Computed values

[DFT-PBEsol] GeSi2 in Cm: VRH shear modulus G = 58.38 GPa, modulus of elasticity (Hill average) = 142.6 GPa
[PET-OMat-S (machine-learned potential)] SnSi6C7 in I-4m2: VRH shear modulus G = 159.4 GPa, modulus of elasticity (Hill average) = 374.4 GPa, single-crystal elastic constant C11 = 439.4 GPa, single-crystal elastic constant C12 = 21.16 GPa, single-crystal elastic constant C13 = 115.1 GPa, single-crystal elastic constant C33 = 343.6 GPa
[PET-OMat-S+D3(BJ) (machine-learned potential)] ordered GaTe0.5Se0.5 in P-6m2: VRH shear modulus G = 17.10 GPa, modulus of elasticity (Hill average) = 43.13 GPa, single-crystal elastic constant C11 = 78.59 GPa, single-crystal elastic constant C12 = 22.14 GPa, single-crystal elastic constant C13 = 11.48 GPa, single-crystal elastic constant C33 = 40.80 GPa
[DFT-PBE] NaCl-type cesium fluoride: VRH shear modulus G = 9.80 GPa, modulus of elasticity (Hill average) = 25.48 GPa, single-crystal elastic constant C11 = 39.17 GPa, single-crystal elastic constant C12 = 12.31 GPa, single-crystal elastic constant C44 = 7.92 GPa [experimental value: shear modulus 9.61 GPa (NaCl structure, polycrystal, 298 K, Voigt-Reuss-Hill average of single-crystal constants, from single-crystal elastic constants), Young's modulus 25.41 GPa (NaCl structure, polycrystal, 298 K, Voigt-Reuss-Hill average of single-crystal constants, from single-crystal elastic constants), C11 44.06 GPa (NaCl structure), C12 13.8 GPa (NaCl structure, single crystal, 298 K, adiabatic, ultrasonic), C44 7.58 GPa (rocksalt)]
[PET-OMat-S (machine-learned potential)] CaMn2SbBi in P3m1: VRH shear modulus G = 13.96 GPa, modulus of elasticity (Hill average) = 36.38 GPa, single-crystal elastic constant C11 = 56.58 GPa, single-crystal elastic constant C12 = 20.81 GPa, single-crystal elastic constant C13 = 16.60 GPa, single-crystal elastic constant C33 = 56.24 GPa
[PET-OMat-S (machine-learned potential)] LiCaGa in P-6m2: VRH shear modulus G = 14.50 GPa, modulus of elasticity (Hill average) = 36.77 GPa, single-crystal elastic constant C11 = 52.67 GPa, single-crystal elastic constant C12 = 23.18 GPa, single-crystal elastic constant C13 = 15.89 GPa, single-crystal elastic constant C33 = 32.53 GPa
[PET-OMat-S (machine-learned potential)] In2AlP2As in P3m1: VRH shear modulus G = 31.80 GPa, modulus of elasticity (Hill average) = 81.14 GPa, single-crystal elastic constant C11 = 106.8 GPa, single-crystal elastic constant C12 = 38.81 GPa, single-crystal elastic constant C13 = 32.68 GPa, single-crystal elastic constant C33 = 120.7 GPa
[SevenNet-l3i5 (machine-learned potential)] ScAlO3 (scandium aluminate) in Cm: VRH shear modulus G = 65.68 GPa, modulus of elasticity (Hill average) = 173.1 GPa, ν_VRH = 0.318, speed of sound (longitudinal, polycrystalline) = 8.258 km/s, speed of sound (shear waves, polycrystal) = 4.268 km/s, Debye temperature derived from elastic moduli = 638.7 K [experimental value: ScAlO3 (Pnma): transverse speed of sound 4.86 km/s (polycrystal, bulk density 4.15 g/cm3); ScAlO3 (perovskite, Pnma): shear modulus 140 GPa (isotropic aggregate value), longitudinal speed of sound 10.08 km/s (isotropic aggregate value)]
[PET-OMat-S (machine-learned potential)] Ni2CoPd in P4/mmm: VRH shear modulus G = 83.03 GPa, modulus of elasticity (Hill average) = 217.2 GPa, single-crystal elastic constant C11 = 333.5 GPa, single-crystal elastic constant C12 = 84.39 GPa, single-crystal elastic constant C13 = 152.4 GPa, single-crystal elastic constant C33 = 253.9 GPa
[GFN1-xTB (tight binding)] rock-salt aluminum arsenide: VRH shear modulus G = 35.07 GPa, modulus of elasticity (Hill average) = 93.18 GPa, energy relative to the P63/mmc phase = -43.37 meV per atom [experimental value: AlAs (F-43m): shear modulus 44 GPa, Young's modulus 116 GPa]
[PET-MAD-S 1.6 (machine-learned potential)] Ti4AgCu3 in Amm2: VRH shear modulus G = 56.44 GPa, modulus of elasticity (Hill average) = 147.1 GPa
[DFT (LDA)] Hg5S3Se2 in I-4m2: VRH shear modulus G = 15.29 GPa, modulus of elasticity (Hill average) = 42.37 GPa, single-crystal elastic constant C11 = 89.22 GPa, single-crystal elastic constant C12 = 40.52 GPa, single-crystal elastic constant C13 = 56.19 GPa, single-crystal elastic constant C33 = 71.31 GPa
[MACE-MPA-0 (machine-learned potential)] Na3CuCl4 in P-43m: VRH shear modulus G = 4.68 GPa, modulus of elasticity (Hill average) = 13.14 GPa, single-crystal elastic constant C11 = 26.14 GPa, single-crystal elastic constant C12 = 20.93 GPa, single-crystal elastic constant C44 = 6.94 GPa
[PET-OMat-S (machine-learned potential)] Mn3Co2RuGe6 in Cmmm: VRH shear modulus G = 85.22 GPa, modulus of elasticity (Hill average) = 213.6 GPa, ν_VRH = 0.253, speed of sound (longitudinal, polycrystalline) = 5.840 km/s, speed of sound (shear waves, polycrystal) = 3.357 km/s, Debye temperature derived from elastic moduli = 450.1 K
[EAM (force field)] CuCo7 in Cmm2: VRH shear modulus G = 65.85 GPa, modulus of elasticity (Hill average) = 176.2 GPa, ν_VRH = 0.338, speed of sound (longitudinal, polycrystalline) = 5.520 km/s, speed of sound (shear waves, polycrystal) = 2.732 km/s, Debye temperature derived from elastic moduli = 408.1 K
[MACE-MPA-0 (machine-learned potential)] In2ScGaO6 in P-6m2: VRH shear modulus G = 63.38 GPa, modulus of elasticity (Hill average) = 166.9 GPa, single-crystal elastic constant C11 = 240.2 GPa, single-crystal elastic constant C12 = 140.6 GPa, single-crystal elastic constant C13 = 95.58 GPa, single-crystal elastic constant C33 = 228.6 GPa
[PET-OMat-S (machine-learned potential)] Ga5AlAs5Sb in P3m1: VRH shear modulus G = 34.34 GPa, modulus of elasticity (Hill average) = 85.60 GPa, single-crystal elastic constant C11 = 104.8 GPa, single-crystal elastic constant C12 = 36.81 GPa, single-crystal elastic constant C13 = 25.28 GPa, single-crystal elastic constant C33 = 122.0 GPa
[PET-OMat-S (machine-learned potential)] wurtzite indium nitride in P63mc: VRH shear modulus G = 55.64 GPa, modulus of elasticity (Hill average) = 144.4 GPa, single-crystal elastic constant C11 = 198.5 GPa, single-crystal elastic constant C12 = 84.21 GPa, single-crystal elastic constant C13 = 76.81 GPa, single-crystal elastic constant C33 = 198.6 GPa [experimental value: C12 104 GPa (298 K); InN (P63mc): C11 225 GPa (film, grazing-incidence inelastic x-ray scattering), C13 108 GPa (film, grazing-incidence inelastic x-ray scattering), C33 265 GPa (film, grazing-incidence inelastic x-ray scattering)]
[DFT-r2SCAN] 2H-Si0.5Ge0.5: VRH shear modulus G = 63.30 GPa, modulus of elasticity (Hill average) = 152.6 GPa, energy relative to the P3m1 phase = 17.32 meV per atom, ν_VRH = 0.205, theoretical Vickers hardness (H_v, empirical model) = 9.559 GPa
[MACE-MPA-0 (machine-learned potential)] Si in Ia-3: VRH shear modulus G = 49.99 GPa, modulus of elasticity (Hill average) = 120.1 GPa, energy relative to the diamond cubic phase = 139.6 meV per atom, ν_VRH = 0.201, theoretical Vickers hardness (H_v, empirical model) = 7.549 GPa, speed of sound (longitudinal, polycrystalline) = 7.260 km/s [experimental value: Si (Fd-3m): shear modulus 65.97 GPa (298 K, quasi-isotropic), Young's modulus 160 GPa (roughly), Vickers hardness 11.7 GPa (175 g load), longitudinal speed of sound 9 km/s (anisotropic); Si (diamond, Fd-3m): Poisson's ratio 0.22 (single crystal)]
[SevenNet-0 (machine-learned potential)] ordered Si0.25Sn0.25Ge0.5O2 in P2/m: VRH shear modulus G = 116.9 GPa, modulus of elasticity (Hill average) = 298.1 GPa
[GFN1-xTB (tight binding)] InP in R-3m: VRH shear modulus G = 20.27 GPa, modulus of elasticity (Hill average) = 53.58 GPa, single-crystal elastic constant C11 = 66.94 GPa, single-crystal elastic constant C12 = 30.31 GPa, single-crystal elastic constant C13 = 37.45 GPa, single-crystal elastic constant C33 = 131.0 GPa [experimental value: InP (F-43m): shear modulus 33 GPa, Young's modulus 89 GPa]
[DFT-PBE] zinc-blende gallium nitride in F-43m: VRH shear modulus G = 102.5 GPa, modulus of elasticity (Hill average) = 256.6 GPa, single-crystal elastic constant C11 = 253.0 GPa, single-crystal elastic constant C12 = 131.5 GPa, single-crystal elastic constant C44 = 145.6 GPa [experimental value: C11 285 GPa (4.7 K, picosecond acoustics); GaN (F-43m): Young's modulus 293 GPa (film, Berkovich nanoindentation), C12 149 GPa (film, 515 nm, 295 K, surface Brillouin scattering), C44 157.7 GPa (film, 515 nm, 295 K, surface Brillouin scattering); GaN (P63mc): shear modulus 123 GPa (isotropic average of measured elastic constants)]
[PET-OMat-S (machine-learned potential)] Hf7CN6 in R-3m: VRH shear modulus G = 144.1 GPa, modulus of elasticity (Hill average) = 362.7 GPa, single-crystal elastic constant C11 = 435.4 GPa, single-crystal elastic constant C12 = 147.0 GPa, single-crystal elastic constant C13 = 171.3 GPa, single-crystal elastic constant C33 = 406.0 GPa